[the RPA on formation and cohesion (on r2SCAN's orbitals)] NaAl(CO3)(OH)2 (space group Imma): RPA cohesive energy = 4.82 eV per atom, formation energy from exact exchange plus RPA correlation (EXX+RPA) = -2.00 eV per atom; vs experimental value: formation enthalpy -1963 kJ/mol (powder, 298 K, HCl solution calorimetry)